- spinel cobalt(II) orthosilicate, -1.5% (001) biaxial strain: DFT (PBE) spin polarisation near the Fermi level -99.20 %, largest spin moment on one atom 2.540 μB, energy relative to the unstrained cell 4.531 meV/atom; vs experiment: unstrained Co2SiO4 (Pnma): ordered moment 3.9 μB (for Co, 4.2 K, Co1 (4a) site, neutron diffraction)
- MnPtSb (space group P42/mmc): SCAN spin polarisation near the Fermi level -14.52 %, largest spin moment on one atom 4.218 μB; vs experiment: MnPtSb (F-43m): ordered moment 4.02 μB (for Mn, XMCD sum rules)
- MnCdTe<sub>2</sub> (space group P-3m1): DFT (PBE) (remark: doubtful) spin polarisation near the Fermi level 9.16 %
- ScMn<sub>5</sub>Sn<sub>2</sub>C<sub>2</sub> (space group I4/mmm), +0.75% (110) biaxial strain: DFT (PBE) spin polarisation near the Fermi level -35.02 %, largest spin moment on one atom 2.801 μB, energy relative to the unstrained cell 0.610 meV/atom, mean in-plane stress, positive in tension 0.979 GPa
- Mn<sub>3</sub>Co<sub>2</sub>NiPb<sub>6</sub> (space group Cmmm): DFT (r2SCAN) spin polarisation near the Fermi level -20.09 %, largest spin moment on one atom 3.961 μB
- TaCoAl<sub>2</sub> (space group P4/mmm): WC (remark: doubtful) spin polarisation near the Fermi level -13.73 %, largest spin moment on one atom 0.254 μB
- Tl2MnCoBr6 (space group P-3m1), +0.75% biaxial strain in the (0001) plane: DFT (PBE) (remark: doubtful) spin polarisation near the Fermi level -63.61 %
- CuZnGe<sub>2</sub>O<sub>6</sub> (space group R3), cell parameters taken from CuZnSn<sub>2</sub>O<sub>6</sub>: PBE+U spin polarisation near the Fermi level -96.95 %
- Fe2Co3Ag3 (space group P4mm), +1.5% uniaxial strain along [001]: DFT (LDA) (remark: doubtful) spin polarisation near the Fermi level -55.28 %
- SbVSe<sub>4</sub> (space group P-6m2): DFT (LDA) spin polarisation near the Fermi level -33.95 %, largest spin moment on one atom 0.783 μB
- Fe<sub>3</sub>O<sub>5</sub> (space group Amm2): DFT (PBE) spin polarisation near the Fermi level -37.30 %, largest spin moment on one atom 3.462 μB
- Sc2MnS4Cl2 (space group I4/mmm), +1.5% shear strain between [110] and [001]: r2SCAN+rVV10 (remark: doubtful: the average over energy may be far from the value at the Fermi level itself, and can even change the other way) spin polarisation near the Fermi level 98.44 %
- Sr<sub>2</sub>RuNbO<sub>6</sub> (space group P4/mmm), +1% axial strain in the [110] direction: DFT (PBE) (remark: doubtful) spin polarisation near the Fermi level -45.53 %
- manganese nickel nitride (Mn<sub>3</sub>NiN) (space group Pm-3m): DFT (PBEsol) spin polarisation near the Fermi level 4.17 %, largest spin moment on one atom 1.827 μB
- Sr2RuSnO6 (space group P4/mmm), at 4 GPa: DFT (PBE) (remark: not the ground state; doubtful) spin polarisation near the Fermi level -14.90 %, largest spin moment on one atom 1.241 μB
- Nd2O2Se (space group P-3m1), -1% biaxial strain in the (0001) plane: DFT (PBE) spin polarisation near the Fermi level 100 %, largest spin moment on one atom 2.865 μB, mean in-plane stress, positive in tension -1.803 GPa
- chromium orthovanadate (CrVO<sub>4</sub>) (space group Pmn2<sub>1</sub>), cell parameters taken from CrNbO<sub>4</sub>: DFT (PBEsol) (remark: doubtful: the average over energy may be far from the value at the Fermi level itself, and can even change the other way) spin polarisation near the Fermi level 96.44 %
- La<sub>3</sub>Re<sub>2</sub>O<sub>10</sub> (space group C2/m), -0.75% (001) biaxial strain: DFT (PBE) spin polarisation near the Fermi level 8.35 %, largest spin moment on one atom 0.226 μB, energy relative to the unstrained cell 1.011 meV/atom, mean in-plane stress, positive in tension -1.329 GPa
- MnFeCo (space group I4mm): DFT (PBEsol) (remark: doubtful) spin polarisation near the Fermi level 46.44 %
- TiPt<sub>6</sub>Si<sub>6</sub> (space group P6/mmm), under 10 GPa pressure: SCAN spin polarisation near the Fermi level 7.64 %, largest spin moment on one atom 0.583 μB
- CaNdV2O5 (space group P4/mmm), on the lattice of BaNdV2O5: r2SCAN+rVV10 spin polarisation near the Fermi level 82.48 %, largest spin moment on one atom 2.824 μB
- Fe<sub>6</sub>CoNi<sub>5</sub> (space group P4/mmm): WC spin polarisation near the Fermi level -34.44 %, largest spin moment on one atom 2.568 μB
- La<sub>2</sub>CoAlO<sub>6</sub> (space group P4/mmm), +2% (100) biaxial strain: DFT (PBE) (remark: doubtful: the k-mesh, or the interpolation on it, may be too coarse) spin polarisation near the Fermi level -38.56 %, largest spin moment on one atom 0.217 μB
- LaFe<sub>3</sub>Si<sub>2</sub> (space group P6/mmm): DFT (PBEsol) spin polarisation near the Fermi level -62.55 %, largest spin moment on one atom 1.186 μB
- Mg<sub>2</sub>LaNi<sub>9</sub> (space group R-3m), ε<sub>biax</sub> = +1% in the (0001) plane, all other strains zero: optB88-vdW (remark: doubtful) spin polarisation near the Fermi level -18.93 %
- MgNd<sub>2</sub>Cu<sub>2</sub> (space group P4/mbm), -1.6% (001) biaxial strain: DFT (PBEsol) spin polarisation near the Fermi level 82.05 %, largest spin moment on one atom 3.169 μB, mean in-plane stress, positive in tension -0.687 GPa
- V4AlSe8 (space group F-43m): DFT (PBE) (remark: doubtful: the average over energy may be far from the value at the Fermi level itself, and can even change the other way) spin polarisation near the Fermi level -25.35 %
- B2 CoAl (space group Pm-3m): DFT (r2SCAN) (remark: doubtful) spin polarisation near the Fermi level 56.64 %, largest spin moment on one atom 0.149 μB
- La<sub>2</sub>MnAlO<sub>6</sub> (space group P4/mmm), under 4 GPa pressure: DFT (PBE) (remark: doubtful) spin polarisation near the Fermi level 89.50 %, largest spin moment on one atom 3.146 μB
- Mn2AlC2 (space group Cmmm), on the lattice of Mn2AlB2: DFT (PBE) (remark: doubtful) spin polarisation near the Fermi level 15.49 %
- vanadium disulfide (VS<sub>2</sub>), ultrathin sheet, uniaxial strain of -1.5% in the sheet plane, transverse to the shortest primitive vector: DFT (PBEsol) spin polarisation near the Fermi level -6.07 %, largest spin moment on one atom 0.666 μB, energy relative to the unstrained cell 2.027 meV/atom, uniaxial stress, positive in tension -1.474 N/m
- HfRuTi2O8 (space group P2), on the lattice of HfZrTi2O8: DFT (PBEsol) (remark: doubtful: the average over energy may be far from the value at the Fermi level itself, and can even change the other way) spin polarisation near the Fermi level -73.27 %